First-principles data

| formula | symmetry | case | functional | V/N [Å³/atom] | experimental value |
|---|---|---|---|---|---|
| AlO6SbSi | P3, No. 143 | - | r2SCAN+rVV10 | 11.5 | - |
| O7Ru2Y2 pyrochlore | - | - | DFT-r2SCAN | 11.9 | - |
| FeLi2O6P | P21/m, No. 11 | - | r2SCAN+U | 9.9 | - |
| AlO5RhZr | P-1, No. 2 | - | DFT-r2SCAN | 11.6 | - |
| FeP3Ru | C2/m, No. 12 | - | r2SCAN+rVV10 | 13.8 | - |
| Cs2Te | Fm-3m, No. 225 | - | r2SCAN+rVV10 | 58.0 | - |
| Cu2O2Zn | Pca21, No. 29 | - | DFT-r2SCAN | 12.1 | - |
| BaRh2SiS6 | Cc | - | DFT-r2SCAN | 23.1 | - |
| Gd2Mn2O7 | Cmc21, No. 36 | - | r2SCAN+U | 11.3 | - |
| Hg4MgS8Zn3 | P-4, No. 81 | - | r2SCAN+rVV10 | 22.6 | - |
| beta-ZnP2 | P21/c | - | LAK | 20.4 | ZnP2 (P43212): volume = 19.82 Å³/atom (diffraction) |
| FeGe3Mn3 | P-6c2, No. 188 | - | DFT-r2SCAN | 14.8 | - |
| Ge2La2Pd | I41/amd, No. 141 | - | DFT-PBEsol | 23.9 | - |
| Pt3S2 | P-3m1, No. 164 | - | r2SCAN+rVV10 | 18.3 | - |
| OS3V2 | Pm, No. 6 | - | r2SCAN+rVV10 | 15.5 | - |
| N2O7W | P1, No. 1 | - | r2SCAN+rVV10 | 13.0 | - |
| Ca2FeO6Tc | R-3, No. 148 | - | r2SCAN+U | 11.4 | - |
| Bi2Se5 | P-3, No. 147 | - | r2SCAN+rVV10 | 30.2 | - |
| BaBe3O4 | P-62c, No. 190 | - | DFT-r2SCAN | 10.8 | - |
| alpha-quartz GeO2 | - | non-spin-polarized | DFT-r2SCAN | 13.6 | GeO2 (P3221): volume = 13.53 Å³/atom (diffraction) |
| Br2CsMn2Sb | P222, No. 16 | - | DFT-r2SCAN | 33.7 | - |
| SiSn2Te6 | Cm, No. 8 | - | r2SCAN+rVV10 | 32.0 | - |
| CoCuF3 | P-1, No. 2 | - | r2SCAN+U | 11.6 | - |
| Ba2La2NbAs5 | P21/m | - | DFT-r2SCAN | 30.4 | - |